DFT results

Calculations on laitakarite (Bi₄Se₃) (R3̄m, no. 166) (uniaxial strain ε = +2.4% along [0001]) with PET-OMat-S+D3(BJ) (machine-learned potential) yield an energy relative to the unstrained cell of 1.456 meV/atom and a uniaxial stress, positive in tension of 0.696 GPa.

With TASK, we obtain for AuYTe₂ (P3̄m1, no. 164) a hole mass (harmonic mean over directions) of 0.222 m_e.

With DFT (LDA), we obtain for Ag₃NiCo₂ (P3m1, no. 156) a net magnetic moment of 0.7 μB per atom.

Calculations on TiGeO₄ (Cmmm, no. 65) (lattice parameters set to SnGeO₄ values) with DFT-PBEsol yield a shear modulus (Hill average) of 102.5 GPa, a Young's modulus (Hill average) of 250.4 GPa, a Poisson's ratio (Hill average) of 0.221, a longitudinal speed of sound in a polycrystal of 7.779 km/s and a transverse speed of sound in a polycrystal of 4.656 km/s.

With DFT-HSE06, we obtain for MgCaRb₂Sb₂ (P4̄m2, no. 115) a computed band gap of 1.8 eV.

Calculations on CaSr₂BN₃ (P4/mmm, no. 123) with sX-LDA yield a computed band gap of 1.2 eV.

With r2SCAN+D3(BJ), we obtain for CN₆O (Pnma, no. 62) (biaxial ε_∥ = +0.75%, (001) plane) a mean distance to the nearest neighbour of 1.180 Å, a shortest distance from C to its first shell of neighbours of 1.217 Å, a longest distance from C to its first shell of neighbours of 1.217 Å and a strain normal to the (001) plane of -0.302 %.

With r2SCAN+D3(BJ), we obtain for SnPd₂S₆ (C2/m, no. 12) (lattice parameters set to Pd₂GeS₆ values) a hole mass (harmonic mean over directions) of 0.891 m_e and a median energy of the optical transitions of 2.616 eV.

Calculations on silicon (Si) (C2/m, no. 12) with PET-OMat-S (machine-learned potential) (remark: without LO-TO splitting) yield a highest zone-center phonon frequency of 522 cm⁻¹. Experimentally, Si (Fd-3m) has a highest zone-centre phonon of 520 cm⁻¹ (Raman scattering).

With DFT-r2SCAN, we obtain for Ag₂BaSbSi (I4mm, no. 107) (lattice parameters set to BaAg₂GeSi values) a mean distance to the nearest neighbour of 2.722 Å and a mean distance from the Sb site to its 5 nearest neighbours of 2.755 Å.

Calculations on GaFePdHf (F4̄3m, no. 216) with DFT-HSE06 (remark: not the ground state) yield an elastic constant C44 of 67.50 GPa, a largest spin moment on one atom of 2.303 μB, a Poisson's ratio (Hill average) of 0.326, a longitudinal speed of sound in a polycrystal of 4.357 km/s, a transverse speed of sound in a polycrystal of 2.212 km/s and an elastic Debye temperature of 295.7 K.

Calculations on Chevrel-phase Mo₃S₄ (strained +4.5% in shear between [112̄0] and [0001]) with GAM yield an energy relative to the unstrained cell of 3.465 meV/atom and a shear stress of 1.375 GPa.

With DFT-PBEsol, we obtain for platinum tetrafluoride (PtF₄) (I4₁md, no. 109) (uniaxial strain ε = -0.75% along [110]) (remark: doubtful: the cells may differ in a second way, such as a distortion that only some of them made, so their differences needn't come from the stated change) a mean electron effective mass of 4.01 electron masses.

Calculations on Co7SnAl4 (P-3m1) with DFT-r2SCAN yield a density of states within about 0.4 eV of the Fermi level of 0.584 states/eV per atom, a spin polarisation near the Fermi level of -52.87 % and a largest spin moment on one atom of 1.771 μB.

Calculations on C6H2B2Cl2O4 (P-1) with HSE06+D3 yield a computed band gap of 4.6 eV.

Calculations on WMoV₉ (Cm, no. 8) (pressure: 1.5 GPa) with DFT-PBEsol yield a volume of 13 Å³ per atom.

With PET-MAD-S 1.6 (machine-learned potential), we obtain for Al₃Pd₂Hf₃ (P6̄2m, no. 189) (uniaxial strain ε = -1% along [11̄00]) a volume of 18 Å³ per atom.

With DFT (LDA), we obtain for AgCd2AlTe4 (I-42m) a computed smallest direct gap of 0.726 eV.

With r2SCAN+rVV10, we obtain for MoO3 (Cmcm) (+2% uniaxial strain along [100], other dimensions held) an energy relative to the unstrained cell of 7.224 meV/atom and a uniaxial stress, positive in tension of 9.926 GPa.

Calculations on VPd3 (P63/mmc) (-0.75% biaxial strain in the (0001) plane) with DFT-PBEsol yield a density of states within about 0.2 eV of the Fermi level of 0.834 states/eV per atom, a spin polarisation near the Fermi level of 44.11 %, a largest spin moment on one atom of 0.909 μB, a magnetocrystalline anisotropy (positive for an easy axis) of -0.083 meV/atom, a magnetocrystalline anisotropy per volume (positive for an easy axis) of -0.952 MJ/m³ and an orbital moment of the most magnetic element of -0.002 μB.

With DFT-PBEsol, we obtain for Au₅Co (Cmmm, no. 65) (remark: not the ground state) a volume of 16 Å³ per atom.

With DFT (LDA), we obtain for WZnN₂ (P6₃mc, no. 186) (remark: doubtful: it includes the strain energy of another functional's geometry) a formation energy of -0.9 eV per atom.

With DFT-r2SCAN, we obtain for HfPd2In (P4/mmm) (+0.75% uniaxial strain along [100]) a lowest optical phonon at the zone centre (negative if imaginary) of 83.47 cm⁻¹.

Calculations on Pb₄HgSe₄Te (I4mm, no. 107) with DFT-r2SCAN yield a density of states within about 0.2 eV of the Fermi level of 0.061 states/eV per atom.

Calculations on PtNb₂Zr (Ama2, no. 40) with DFT-PBEsol yield a volume of 18 Å³ per atom.

With TASK, we obtain for NiInLi₂F₈ (Cmmm, no. 65) (pressure: 9 GPa) a net magnetic moment of 0.2 μB per atom.

Calculations on InNd₂NO₃ (I4mm, no. 107) with DFT-PBEsol yield a formation energy of -2.1 eV per atom.

Calculations on Al₅Ru (P4/mmm, no. 123) with DFT-HSE06 yield a computed band gap of 0.0 eV.

Calculations on AlAgY (Pnma, no. 62) with DFT-PBEsol (remark: without LO-TO splitting) yield a highest zone-center phonon frequency of 287 cm⁻¹.

Calculations on La4Pb3 (R-3) with DFT-HSE06 (remark: doubtful: this method may have relaxed the cell to another structure than the given one) yield a volume of 35 Å³ per atom. In the lab, La4Pb3 (I-43d) shows a volume of 33.81 Å³/atom (diffraction).

Calculations on CsCl-type thallium bromide (Pm3̄m, no. 221) with MS0 yield a mean electron effective mass of 0.23 electron masses. Experiment gives it an electron mass of 0.5 m_e (cubic, polaron).

With HSE06+D3, we obtain for C₁₄H₁₀N₄O₄ (P1̄, no. 2) (pressure: 1 GPa) a computed band gap of 4.2 eV.